Calculations on TaZr3CN3 [No. 25] with PBEsol yield a formation energy from the elements of -1.55 eV per atom.
Calculations on Au4SnSiBi4 [No. 6] with r2SCAN yield a V/N of 26.3 Å^3/atom.
With PBEsol, we obtain for Au6As2O6SeS [R3] a formation energy from the elements of -0.25 eV per atom.
With r2SCAN, we obtain for TiRhCuSi2 [I-4m2] an out-of-plane (c-axis) ρλ product of 21.24 10⁻¹⁶ Ω m².
Calculations on CsGeSbI6 [No. 149] (in the TlGeSbI6 lattice) with r2SCAN yield a mean distance to the closest neighbouring atom of 3.048 Å and an average Cs-site bond length (6 nearest neighbors) of 3.615 Å.
With MS-B86bl, we obtain for Ti2N (dititanium nitride) [No. 164] a V/N of 12.5 Å^3/atom. Measurements on Ti2N (I41/amd) find a volume of 12.58 Å³/atom (diffraction).
With r2SCAN, we obtain for YCuSnS3 [No. 11] a hole effective mass (harmonic mean over directions) of 0.801 m₀, a Voigt–Reuss–Hill shear modulus of 22.70 GPa, a VRH-averaged elastic modulus E of 58.04 GPa, a polycrystalline Poisson's ratio ν (Hill average) of 0.278 and a speed of sound (longitudinal, polycrystalline) of 4.005 km/s.
With SevenNet-0+D3(BJ) (machine-learned potential), we obtain for ordered InSe0.75S0.25 [No. 6] a B_0 of 34 GPa.